Computed values

r²SCAN+rVV10, Reuss's bound at 300 K run on rock-salt yttrium antimonide (space group Fm-3m) finished: bulk modulus B_0 = 64 GPa; vs measured: bulk modulus = 58 GPa
RPBE run on LuFe2O4 (space group R-3m) finished: v_L = 5.65 km s⁻¹, transverse acoustic velocity = 2.84 km s⁻¹, θ_Debye = 407 K
RPBE run on wittichenite (BiCu3S3) finished: volume = 21 Å³/atom; vs measured: volume = 19.26 Å³/atom (diffraction)
revPBE run on monoclinic lithium carbonate finished: volume = 11 Å³/atom; vs measured: volume = 9.73 Å³/atom (diffraction)
AFQMC, under hydrostatic pressure run on diamond-cubic Ge (space group Fd-3m), on the r2SCAN structure (remark: in a supercell of 8 atoms, carried to the infinite crystal by the RPA) finished: bulk modulus B_0 = 86 GPa; vs measured: bulk modulus = 77 GPa (diamond cubic)
PBE0 run on perovskite barium zirconium sulfide (space group Pnma) finished: high-frequency dielectric constant = 7.38
DFT (PBE) run on BaTm2ZnO5 (space group Pnma) (remark: of the electrons alone, at long wavelengths) finished: refractive index = 2.12, double refraction = 0.0200
rev-vdW-DF2 run on AuCu3-type LaPd3 finished: unit cell dimension a = 4.194 Å; vs measured: a = 4.225 Å (diffraction)
AM05 run on FeRh2Sn (space group I4/mmm) finished: spin moment per Rh atom = 0.36 μB, spin moment per Fe atom = 3.06 μB
DFT (r2SCAN) run on cubic perovskite calcium zirconate finished: heat of formation = -3.4 eV per atom; vs measured: CaZrO3 (Pnma): formation enthalpy = -1776 kJ/mol (powder, 298.15 K, hydrofluoric acid solution calorimetry)
r²SCANh run on NbBr5 (niobium pentabromide) (space group P-1) finished: volume = 34 Å³/atom; vs measured: volume = 30.28 Å³/atom (215 K, diffraction)
vdW-DF2 run on rutile zinc fluoride (space group P4_2/mnm) finished: isotropic shear modulus = 31.5 GPa, aggregate Young's modulus = 85.2 GPa, isotropic transverse contraction ratio = 0.350, elastic tensor component C11 = 109 GPa, elastic tensor component C12 = 82.6 GPa, elastic tensor component C13 = 78.7 GPa; vs measured: shear modulus = 39.33 GPa (rutile, 298 K, Hill average of single-crystal constants, ultrasonic pulse), Poisson's ratio = 0.334 (rutile, 296 K, Hill average from single-crystal elastic constants, ultrasonic pulse), C11 = 125.5 GPa, C12 = 91.8 GPa, C13 = 83 GPa
r²SCAN0 run on rock-salt titanium nitride (remark: in its own antiferromagnetic order) finished: net spin moment = 0.0 μB per atom
OFR2 run on MnP-type platinum monogermanide finished: heat of formation = -0.5 eV per atom; vs measured: formation enthalpy = -90.79 kJ/mol (direct synthesis calorimetry)
DFT (PBE) run on AuNb3 (space group Pm-3n) finished: v_L = 4.92 km s⁻¹, transverse acoustic velocity = 2.38 km s⁻¹, θ_Debye = 297 K; vs measured: Debye temperature = 280 K (A15, calorimetric)
r²SCAN with independent particles and r²SCAN's gap, at 589 nm run on rock-salt magnesium sulfide, at the r2SCAN geometry finished: refractive index = 2.35, double refraction = 0.000; vs measured: refractive index = 2.27 (halite structure, at 589 nm)